compound, space group, theory, result, lab value
YScBrCl2, C2/m, r2SCAN+rVV10, static permittivity 9, -
BiSeBr, P3m1, r2SCAN+rVV10, density 6.45 g/cm³; energy above competing phases 7 meV/atom; cohesive energy 2.87 eV/atom, "BiSeBr (Pnma): density = 6.94 g/cm³ (298 K, X-ray)"
ordered InI0.5Br0.5, Pmma, "r2SCAN, averaged at 300 K", mean hole mass 0.30 mₑ, -
LaFeN2, I-42d, r2SCAN+rVV10, energy of formation -0.8 eV/atom, -
Y4GaGe3, Pmm2, anisotropic Eliashberg theory in PBEsol, superconducting temperature by anisotropic Eliashberg theory 0.0 K, -
KSrSn, P63/mmc, r2SCAN+rVV10, volume 37 Å³/atom, -
ZrGa5, Cmmm, r²SCAN, computed band gap 0.0 eV, -
C10H8, P21/c, r2SCAN+rVV10, volume 9 Å³/atom, "volume = 10.22 Å³/atom (173 K, diffraction)"
Zn5SeS4, Imm2, HSE06, volume 21 Å³/atom, -
SnO, P21/c, r²SCAN, density-of-states mass of the electrons 1.48 mₑ; electron mass in the lightest direction 0.33 mₑ; electron mass in the heaviest direction 3.07 mₑ; electrons' distance to the next band at their edge 1.21 eV; density-of-states mass of the holes 1.05 mₑ; hole mass in the lightest direction 0.38 mₑ, -
HfSiS, P4/nmm, r²SCAN, mean absorption of a small sphere in water from 700 to 1350 nm 6.3 μm² per μm³; mean absorption of a small sphere in water from 400 to 700 nm 12.0 μm² per μm³, -
Sr2Pd2Zn, Immm, "phonons alone in r2SCAN, at 300 K", mean free path of electrons at 300 K in r2SCAN 12.3 nm, -
Rb2TeI2Cl4, P-1, r2SCAN+rVV10, "lowest optical vibration at Γ 33 cm⁻¹; highest vibration at Γ, with the longitudinal shift 286 cm⁻¹", -
Pb2OClF, Cmme, "r2SCAN, averaged at 300 K", mean hole mass 2.148 mₑ, -
LuYAg2S4, Imm2, r2SCAN+rVV10, net moment 0.0 μB/atom, -
3R-TaS2, R3m, "r2SCAN, from the Fermi surface", mean plasma frequency 3.04 eV, "TaS2 (P63/mmc): plasma energy = 2.98 eV (roughly, in the basal plane, from the integrated optical conductivity, on a single crystal)"